Simulation summary

Within r²SCAN, tetragonal AgZr2La (space group #99) is found to have a shear modulus of elasticity of 31.7 GPa, a Young's modulus of 82.6 GPa, a Poisson's ratio ν of 0.30, a theoretical density of 7.13 g/cm^3, an incompressibility K of 69.5 GPa and an A_U of 0.79. Within r²SCAN, pyrite-type rhodium diselenide is found to have a shear modulus of elasticity of 55.4 GPa, a Young's modulus of 144 GPa, a Poisson's ratio ν of 0.30, a theoretical density of 7.83 g/cm^3, an incompressibility K of 123 GPa and an A_U of 0.27. When it is measured, the density is 8.012 g/cm³ (pyrite, powder, X-ray density). orthorhombic Pd4Ca3Sr3 (space group #38) was studied in r²SCAN, where its shear modulus of elasticity equals 19.3 GPa, its Young's modulus equals 49.7 GPa, its Poisson's ratio ν equals 0.29, its theoretical density equals 4.87 g/cm^3, its incompressibility K equals 39.2 GPa and its A_U equals 0.22. Within r²SCAN, monoclinic GaIr2Y2 (space group #15) is found to have a shear modulus of elasticity of 38.8 GPa, a Young's modulus of 105 GPa, a Poisson's ratio ν of 0.36, a theoretical density of 10.4 g/cm^3, an incompressibility K of 121 GPa and an A_U of 0.42. Within r²SCAN, orthorhombic PbCs2O3 (space group #63) is found to have a shear modulus of elasticity of 12.6 GPa, a Young's modulus of 34.4 GPa, a Poisson's ratio ν of 0.36, a theoretical density of 6.37 g/cm^3, an incompressibility K of 41.7 GPa and an A_U of 8.7. cubic Ga3U (space group #221) was studied in r²SCAN, where its shear modulus of elasticity equals 64.3 GPa, its Young's modulus equals 157 GPa, its Poisson's ratio ν equals 0.22, its theoretical density equals 9.63 g/cm^3, its incompressibility K equals 92.5 GPa and its A_U equals 0.08. As measured, Ga3U (Pm-3m) has a density of 9.686 g/cm³ (Cu3Au type, X-ray density) and a bulk modulus of 99 GPa (AuCu3 type). tetragonal Zr5SiSb2 (space group #140) was studied in r²SCAN, where its shear modulus of elasticity equals 64.5 GPa, its Young's modulus equals 165 GPa, its Poisson's ratio ν equals 0.28, its theoretical density equals 7.20 g/cm^3, its incompressibility K equals 122 GPa and its A_U equals 0.31. Within r²SCAN, MgCo6Ga5 (space group Immm) is found to have a shear modulus of elasticity of 96.7 GPa, a Young's modulus of 238 GPa, a Poisson's ratio ν of 0.23, a theoretical density of 8.43 g/cm^3, an incompressibility K of 147 GPa and an A_U of 0.36. Within r²SCAN, NbV2 (space group P63/mmc) is found to have a shear modulus of elasticity of 44.7 GPa, a Young's modulus of 125 GPa, a Poisson's ratio ν of 0.39, a theoretical density of 7.15 g/cm^3, an incompressibility K of 196 GPa and an A_U of 0.13. orthorhombic Zn6HfSc (space group #38) was studied in r²SCAN, where its shear modulus of elasticity equals 42.5 GPa, its Young's modulus equals 112 GPa, its Poisson's ratio ν equals 0.32, its theoretical density equals 8.04 g/cm^3, its incompressibility K equals 101 GPa and its A_U equals 1.4. Within r²SCAN, orthorhombic NiLuGe2 (space group #71) is found to have a shear modulus of elasticity of 61.4 GPa, a Young's modulus of 157 GPa, a Poisson's ratio ν of 0.28, a theoretical density of 9.35 g/cm^3, an incompressibility K of 117 GPa and an A_U of 0.34. Within r²SCAN+U, orthorhombic AlNi2YSr2O7 (space group #46) is found to have a shear modulus of elasticity of 55.7 GPa, a Young's modulus of 145 GPa, a Poisson's ratio ν of 0.30, a theoretical density of 5.17 g/cm^3, an incompressibility K of 119 GPa and an A_U of 0.76. Within r²SCAN, orthorhombic BiAg2AsS4 (space group #74) is found to have a shear modulus of elasticity of 21.5 GPa, a Young's modulus of 58.9 GPa, a Poisson's ratio ν of 0.37, a theoretical density of 6.29 g/cm^3, an incompressibility K of 73.5 GPa and an A_U of 0.14. orthorhombic ZrBaNaF7 (space group #62) was studied in r²SCAN, where its shear modulus of elasticity equals 26.3 GPa, its Young's modulus equals 67.6 GPa, its Poisson's ratio ν equals 0.29, its theoretical density equals 4.57 g/cm^3, its incompressibility K equals 52.2 GPa and its A_U equals 0.32. tetragonal β-bismuth sesquioxide was studied in r²SCAN, where its shear modulus of elasticity equals 30.4 GPa, its Young's modulus equals 70.6 GPa, its Poisson's ratio ν equals 0.16, its theoretical density equals 8.91 g/cm^3, its incompressibility K equals 34.9 GPa and its A_U equals 0.00. Experimentally, it has a density of 9.14 g/cm³ (β, tetragonal) and a bulk modulus of 38 GPa (powder, synchrotron X-ray diffraction in a diamond anvil cell). Experimentally, Bi2O3 (β (tetragonal)) has a Young's modulus of 90 GPa (490 nm film on fused quartz, (021) oriented, nanoindentation). Within r²SCAN, D019 GaMn3 (space group #194) is found to have a shear modulus of elasticity of 61.6 GPa, a Young's modulus of 149 GPa, a Poisson's ratio ν of 0.21, a theoretical density of 6.70 g/cm^3, an incompressibility K of 85.5 GPa and an A_U of 0.07. Experiment gives GaMn3 (tetragonal, I4/mmm) a density of 7184 kg/m³, or 7.184 g/cm³ (300 K, from X-ray cell).